Computed values

With M05-2X, we obtain for Al1 Ge1 Re1 in P4/nmm a calculated band gap of 3.47 eV.
Calculations on HfSeH2 in Pmn21 (+2% uniaxial strain along [100]) with DFT-r2SCAN yield an energy relative to the unstrained cell of 3.127 meV/atom and a uniaxial stress, positive in tension of 4.113 GPa.
Calculations on coloradoite (mercury telluride) (+1.5% biaxial strain in the (110) plane) with DFT-r2SCAN (remark: doubtful: two programs disagree under PBEsol) yield a mean lattice thermal conductivity at 300 K of 1.356 W/(m K) and a mean lattice thermal conductivity at 300 K with a single isotope of each element of 1.358 W/(m K). As measured, unstrained HgTe (F-43m) has a thermal conductivity of 0.02 W/(cm K).
With DFT-r2SCAN, we obtain for Mn1 Mo2 Pt4 V1 in Cmmm (remark: doubtful) a lattice constant a of 5.456 Å, a lattice constant b of 7.967 Å, a lattice constant c of 5.441 Å, a density of 15.14 g/cm³ and a mean distance to the nearest neighbour of 2.713 Å.
Calculations on Ge1 Li2 Pb1 S4 in I-42m (-1.2% uniaxial strain along [001]) with DFT-PBEsol yield a lowest optical phonon at the zone centre (negative if imaginary) of 43.35 cm⁻¹, a mean electronic relative permittivity of 7.917, a long-wavelength refractive index (mean over directions) of 2.814 and a birefringence (extraordinary less ordinary index) of 0.061.
Calculations on Bi4 K1 Rb3 Sr4 in I4mm with DFT-PBEsol yield a volume of 45.9 Å³ per atom.
With DFT-PBEsol, we obtain for Fe1 Lu2 O6 Zn1 in R-3 a transverse speed of sound in a polycrystal of 2.348 km/s and an elastic Debye temperature of 357.4 K.
With DFT-r2SCAN, we obtain for Cd1 In1 P1 Se1 in R3m (-4.5% uniaxial strain along [0001]) a volume of 26.6 Å³ per atom.
With DFT-r2SCAN, we obtain for K1 Rb1 Sn1 Te4 Zn1 in I222 a highest zone-centre vibration of the computed cell of 200.4 cm⁻¹ and an energy of mixing from Rb2ZnSnTe4 and K2ZnSnTe4 in the I-42m structure of 2.272 meV/atom.
Calculations on Mo1 Pt5 in P-62m with PET-OMAD-S (machine-learned potential) yield a shear modulus (Hill average) of 78.46 GPa, a Young's modulus (Hill average) of 214.9 GPa, an elastic constant C11 of 400.0 GPa, an elastic constant C12 of 228.3 GPa, an elastic constant C13 of 198.9 GPa and an elastic constant C33 of 426.1 GPa.
Calculations on Co1 Fe2 Ge1 in P4/mmm with MACE-MPA-0 (machine-learned potential) (remark: doubtful: the cell and its end members may not have kept one structure) yield an energy of mixing from Fe3Ge and Co3Ge in the Pm-3m structure of -17.50 meV/atom.
With DFT-r2SCAN, we obtain for Na5F4Br in I4/m a volume of 15.3 Å³ per atom.
With AM05, we obtain for NaLi2BiBr6 in R3 an electron effective mass of 0.93 electron masses.
Calculations on S5 Se3 Sn3 W1 in Pm with rVV10 yield a shear modulus (Hill average) of 17.95 GPa, a Young's modulus (Hill average) of 45.52 GPa and a Poisson's ratio (Hill average) of 0.268.
With DFT-r2SCAN, we obtain for Mg5 S1 Te4 in R3m a volume of 31.4 Å³ per atom.
With GW (G0W0@HSE06), we obtain for Al1 In3 Sb4 in Pm a calculated smallest direct gap of 0.847 eV.
With MS1, we obtain for Y2InAl in Amm2 (remark: doubtful) a mean Fermi velocity of 3.083 10⁵ m/s.
With DFT-PBEsol, we obtain for Cu1 Mg1 Rh1 Sc1 in F-43m a volume of 15.6 Å³ per atom.
With PET-MAD-S 1.6+D3(BJ) (machine-learned potential), we obtain for SnPtS2Se2 in C2/m (+1.6% uniaxial strain along [001]) (remark: without LO-TO splitting) a highest zone-center phonon of 320 cm⁻¹.
Calculations on S5 Se1 Sn2 Zr1 in P3m1 (+0.8% biaxial strain in the (0001) plane) with r2SCAN+D3(BJ) (remark: without LO-TO splitting) yield a highest zone-center phonon of 348 cm⁻¹.
Calculations on Sb2O3 in Pccn with DFT-r2SCAN yield a highest zone-centre vibration of the computed cell of 715.1 cm⁻¹.
With PET-OMat-S (machine-learned potential), we obtain for Fe1 Mo2 Ni1 Ta2 in C2/m a bulk modulus of 213 GPa.
With DFT-HSE06, we obtain for magnesium silicon arsenide (MgSiAs₂) in Cm a calculated band gap of 0.72 eV. In experiments on MgSiAs2 (I-42d), the band gap is 1.83 eV.
With vdW-DF3-opt1, we obtain for Al1 Mo1 V4 in P4/mmm a volume of 13.7 Å³ per atom.
Calculations on Bi1 P5 in Cm with HSE06+D3(BJ) yield a calculated band gap of 0.64 eV.
Calculations on La2 O6 Pd1 Zn1 in R-3 with DFT-r2SCAN yield a hole mass (harmonic mean over directions) of 2.381 m_e.
Calculations on half-Heusler MnCoTe (+3% uniaxial strain along [111]) with PET-OMat-S (machine-learned potential) yield a lowest optical phonon at the zone centre (negative if imaginary) of 167.5 cm⁻¹.
Calculations on cobalt monogermanide (CoGe) in Pnma (on the lattice of CoSi) with MS1 yield a magnetic moment of 0.23 μB per atom.
With SevenNet-0 (machine-learned potential), we obtain for Ag2 Se2 Sr1 in P-3m1 a shear modulus (Hill average) of 14.54 GPa, a Young's modulus (Hill average) of 39.47 GPa, an elastic constant C11 of 68.34 GPa, an elastic constant C12 of 33.61 GPa, an elastic constant C13 of 35.59 GPa and an elastic constant C33 of 68.11 GPa.
Calculations on rhombohedral bismuth (+3% uniaxial strain along [1-100]) with DFT (LDA) (remark: doubtful: it relaxed to a cell whose proportions differ from the given one's by over 8%) yield a density of states within about 0.2 eV of the Fermi level of 0.085 states/eV per atom, an energy relative to the unstrained cell of 0.187 meV/atom and a uniaxial stress, positive in tension of -0.083 GPa.
Calculations on K2LaBiS4 in P2/m with DFT-PBEsol yield an electron effective mass of 0.41 electron masses.
Calculations on α-germanium nitride with WC (remark: doubtful: it includes the strain energy of another functional's geometry) yield a formation energy of -0.11 eV per atom. When Ge3N4 (phase not stated) is measured, the formation enthalpy is -65.3 kJ/mol (298 K).